{"formula": "Zn2CaN2", "sg": "P-3m1", "case": "at the r2SCAN geometry", "xc": "G₀W₀@r2SCAN", "theoretical band gap [eV]": 1.93, "experiment": "band gap = 1.9 eV (crystalline Zn2CaN2, powder, 300 K, optical absorption)"}
{"formula": "cubic spinel zinc gallate", "xc": "PBE0", "remark": "without LO-TO splitting", "highest-frequency Γ mode without LO–TO splitting [cm^-1]": 718, "experiment": "highest zone-centre phonon = 714 cm⁻¹ (Raman)"}
{"formula": "C12A7", "sg": "I-4", "xc": "vdW-DF2", "remark": "without LO-TO splitting", "highest-frequency Γ mode without LO–TO splitting [cm^-1]": 881}
{"formula": "B2 iron monoaluminide", "xc": "PET-OMATPES (a learned potential that was trained on r2SCAN), at its own relaxed structure and not DFT's", "heat of formation [eV/atom]": -0.14, "experiment": "formation enthalpy = -50 kJ/mol (B2)"}
{"formula": "disodium octaborate", "sg": "P2_1/c", "xc": "PBE+D3", "theoretical minimum direct band gap [eV]": 5.55}
{"formula": "tantalum", "sg": "Im-3m", "xc": "revPBE+D3", "isotropic modulus of rigidity [GPa]": 75.3, "effective isotropic Young modulus Y [GPa]": 202, "isotropic Poisson ratio ν": 0.340, "elastic tensor component C11 [GPa]": 290, "elastic tensor component C12 [GPa]": 170, "elastic tensor component C13 [GPa]": 170, "experiment": "shear modulus = 70 GPa, Young's modulus = 186 GPa (body-centered cubic, 298 K), Poisson's ratio = 0.35 (body-centered cubic), C11 = 267 GPa (single crystal, 300 K), C12 = 156 GPa (single crystal, 298 K)"}
{"formula": "chalcopyrite cadmium silicon arsenide", "xc": "r2SCAN-L", "mean atomic volume [Å³ per atom]": 24.2}
{"formula": "chromia", "sg": "R-3c", "xc": "optB88-vdW", "local spin moment on Cr [μB]": 2.22, "experiment": "ordered moment = 2.8 μB (corundum, for Cr, neutron diffraction)"}
{"formula": "AlTa2C MAX phase", "xc": "optB88-vdW", "isotropic modulus of rigidity [GPa]": 120, "effective isotropic Young modulus Y [GPa]": 299, "isotropic Poisson ratio ν": 0.244, "elastic tensor component C11 [GPa]": 334, "elastic tensor component C12 [GPa]": 117, "elastic tensor component C13 [GPa]": 132, "experiment": "shear modulus = 121 GPa (polycrystal, experiment), Young's modulus = 292 GPa (211 MAX phase), Poisson's ratio = 0.2 (211 MAX phase)"}
{"formula": "zinc manganite", "sg": "I4_1/amd", "xc": "HSE06", "remark": "in its own antiferromagnetic order", "net magnetic moment μ [Bohr magnetons per atom]": 0.00}
{"formula": "bixbyite indium oxide", "sg": "Ia-3", "xc": "r2SCAN+D3", "ε_inf": 4.30, "experiment": "electronic permittivity = 4.5"}
{"formula": "K2Zn(CN)4", "sg": "Fd-3m", "xc": "r2SCAN+rVV10", "heat of formation [eV/atom]": -0.20, "experiment": "formation enthalpy = -100 kJ/mol (298 K)"}